Ce1 Pd2 Si2 (space group I4/mmm) (-0.8% biaxial strain in the (001) plane) was studied in PW91, where its density of states at the Fermi level equals 1.161 states/eV per atom. zinc monoxide (space group P42/mnm) was studied in PBE+D2, where its calculated band gap equals 0.88 eV. Experiment gives ZnO (P63mc) a band gap of 3.2 eV (bulk). rocksalt calcium monosulfide (at 0.5 GPa) was studied in PBE, where its calculated smallest direct gap equals 3.169 eV. Experimentally, CaS (NaCl type, Fm-3m) at ambient pressure has a smallest direct gap of 5.34 eV (single crystal, 2 K, direct gap at X point). Al1 Ga1 In2 O6 (space group R3) was studied in AM05, where its calculated band gap equals 1.90 eV. Hg1 I2 N1 Sb1 (space group Amm2) was studied in r2SCAN, where its hole mass (harmonic mean over directions) equals 0.849 m_e. InF3 (space group R-3c) was studied in AM05, where its calculated smallest direct gap equals 4.196 eV. Experiment gives it a band gap of 8.2 eV. hexagonal gallium mononitride (on the lattice of AlN) was studied in HSE06+D3(BJ)-ATM, where its calculated smallest direct gap equals 3.705 eV. Measurements on unstrained GaN (2H, P63mc) find a band gap of 3.39 eV (direct). Na2 O13 V6 (space group C2/m) was studied in PBE+U, where its largest spin moment on one atom equals 1.160 μB. Within r2SCAN+rVV10, a freestanding sheet of In6 S5 Te1 (+1.5% uniaxial strain along a shortest lattice vector, other dimensions held) (remark: doubtful) is found to have an electron affinity of 4.30 eV. B1 In1 Sb2 (space group P3m1) was studied in PBE, where its elastic constant C13 equals 36.62 GPa, its elastic constant C33 equals 118.6 GPa, its elastic constant C44 equals 22.30 GPa, its Poisson's ratio (Hill average) equals 0.311, its Vickers hardness (empirical estimate) equals 3.197 GPa and its longitudinal speed of sound in a polycrystal equals 3.688 km/s. Hf5 Se7 Te3 (space group P3m1) (+3.38% shear strain between [11-20] and [0001]) was studied in vdW-DF-cx, where its density of states within about 0.4 eV of the Fermi level equals 0.177 states/eV per atom. Within PBEsol, Fe1 La2 O6 Sc1 (space group R-3) (at 10 GPa) is found to have a volume of 11.3 Å³ per atom. Within PBEsol, TiInO3 (space group R3c) is found to have a formation energy of -2.25 eV per atom. TaVC2 (space group P-6m2) (+2% uniaxial strain along [0001], other dimensions held) was studied in LDA (remark: doubtful), where its mean Fermi velocity equals 3.583 10⁵ m/s. C1 N1 Ta4 (space group P31m) was studied in PET-MAD-S 1.6 (machine-learned potential) (remark: without LO-TO splitting), where its highest zone-center phonon equals 688 cm⁻¹. Within LDA, Al2 N1 P1 (space group R3m) is found to have a shear modulus (Hill average) of 58.86 GPa, a Young's modulus (Hill average) of 150.8 GPa, an elastic constant C11 of 188.9 GPa, an elastic constant C12 of 63.13 GPa, an elastic constant C13 of 66.42 GPa and an elastic constant C33 of 280.4 GPa. Ag1 Al1 Cu1 Pt1 (space group Pmmm) was studied in PBE, where its volume equals 14.8 Å³ per atom. Within optB88-vdW, Re1 S1 Se1 (space group P63mc) is found to have a density of states within about 0.2 eV of the Fermi level of 0.939 states/eV per atom. Within HSE06, sodium monoxide (space group P63/mmc) is found to have a calculated smallest direct gap of 2.893 eV. Mg2 O6 Si1 Sn1 (space group Cm) (on the lattice of Mg2SiGeO6) was studied in vdW-DF-cx (remark: doubtful), where its hole mass (harmonic mean over directions) equals 4.243 m_e. Within r2SCAN, Cs1 O6 Si2 V1 (space group Pmn21) is found to have a magnetic moment of 0.20 μB per atom. Within GFN1-xTB (tight binding), Hf1 N8 Si5 (space group F-43m) (remark: doubtful) is found to have a hole mass (harmonic mean over directions) of 5.929 m_e. Ag3 Ni1 (space group Cmmm) was studied in PET-OMat-S (machine-learned potential) (remark: without LO-TO splitting), where its highest zone-center phonon equals 210 cm⁻¹. C1 Ge1 Si2 (space group P3m1) (-2.4% uniaxial strain along [0001]) was studied in r2SCAN, where its density of states within about 0.2 eV of the Fermi level equals 0.167 states/eV per atom, its mean Fermi velocity equals 4.277 10⁵ m/s, its energy relative to the unstrained cell equals 8.704 meV/atom and its uniaxial stress, positive in tension equals -7.788 GPa. W2GeSiO8 (space group P3m1) was studied in PBEsol, where its density equals 3.783 g/cm³, its mean distance to the nearest neighbour equals 1.732 Å, its lattice constant a equals 5.460 Å, its lattice constant c equals 10.14 Å and its mean distance from the W site to its 4 nearest neighbours equals 1.857 Å. scandium orthotantalate (space group I-4m2) was studied in PBE, where its hole mass (harmonic mean over directions) equals 1.905 m_e. Within PBE, Ag2 Al1 Li1 (space group P4/mmm) (+1.5% biaxial strain in the (001) plane) (remark: without LO-TO splitting) is found to have a highest zone-center phonon of 349 cm⁻¹. Within PBEsol, C1 O6 Sn2 (space group C222) is found to have a density of 3.888 g/cm³, a mean distance to the nearest neighbour of 1.630 Å, a lattice constant a of 5.393 Å, a lattice constant b of 9.056 Å, a lattice constant c of 6.042 Å and a mean distance from the Sn site to its 4 nearest neighbours of 1.934 Å. Au1 Si1 Sm1 (space group P4/nmm) was studied in MACE-MPA-0 (machine-learned potential), where its bulk modulus equals 84 GPa. BST 50/50 (space group P4/mmm) (+4.5% shear strain between [110] and [001]) was studied in r2SCAN (remark: doubtful: the result may have an error that comes from the set-up or the analysis), where its electron effective mass equals 0.63 electron masses. Ca2 O6 Ti1 Zr1 (space group R3m) was studied in revTPSS, where its calculated smallest direct gap equals 3.012 eV. Within r2SCAN, cubic strontium titanium trioxide (space group Pm-3m) is found to have a shear modulus (Hill average) of 122.8 GPa, a Young's modulus (Hill average) of 300.9 GPa, an elastic constant C11 of 348.3 GPa, an elastic constant C12 of 99.89 GPa and an elastic constant C44 of 121.8 GPa. Experimentally, it has a shear modulus of 117 GPa (perovskite, isotropic aggregate value), a Young's modulus of 285 GPa, a C11 of 316 GPa (cubic, single crystal, 298 K, adiabatic), a C12 of 100.64 GPa (cubic, single crystal, 298 K) and a C44 of 123.6 GPa (single crystal, 293 K, ultrasonic).